First-principles data

compound, symmetry, case, functional, result, measured
MgCdZn2Se4, P-42m, -, PBEsol, calculated smallest direct gap 1.257 eV, -
ZnGaAlSeS2Te, P1, -, r2SCAN+SOC, calculated smallest direct gap 1.938 eV, -
PbCO2Cl, C2/m, -, HSE06, calculated smallest direct gap 4.381 eV, -
GaAl3As2Sb2, P3m1, -, HSE03, calculated smallest direct gap 0.259 eV, -
CrNiF6, R-3, -, HSE06, calculated smallest direct gap 2.781 eV; largest spin moment on one atom 1.816 μB, -
4H-stannic sulfide, P63mc, sheared by +5.4% between the [0001] and [1-100] axes, rVV10, calculated smallest direct gap 1.179 eV, "unstrained SnS2 (CdI2 type (C6), P-3m1): smallest direct gap = 2.88 eV (direct transition, optical absorption)"
Ba3P2O8, R-3m, -, HSE06, calculated smallest direct gap 7.064 eV, -
Hg2Mg3S3Te2, R3m, -, HSE06, calculated smallest direct gap 0.327 eV; hole mass (harmonic mean over directions) 0.266 m_e, -
monoclinic nickel diphosphide, -, -, PBEsol, calculated smallest direct gap 0.261 eV, "optical gap = 0.73 eV (300 K, direct)"
wurtzite indium monophosphide, P63mc, -, B3PW91, calculated smallest direct gap 1.641 eV, "InP (P63mc): band gap = 1.42 eV (nanostructure, 300 K, photoluminescence)"
K4STe, R-3m, -, HSE06, calculated smallest direct gap 2.783 eV, -
Y4S3O4, Amm2, -, r2SCAN+D3(BJ), calculated smallest direct gap 2.412 eV, -
ScGaAl2N4, P2/m, -, AK13, calculated smallest direct gap 2.455 eV, -
Be2Zn2TeSe3, Pm, +1% isotropic strain within the (100) plane, HSE12, "calculated smallest direct gap 2.623 eV; energy relative to the unstrained cell 1.910 meV/atom; mean in-plane stress, positive in tension 1.421 GPa", -
YFI2, P63/mmc, -1.5% isotropic strain within the (11-20) plane, r2SCAN+D3(BJ)-ATM, calculated smallest direct gap 2.929 eV, -
WMoSSe3, P3m1, -, r2SCAN+D3(BJ), calculated smallest direct gap 1.014 eV, -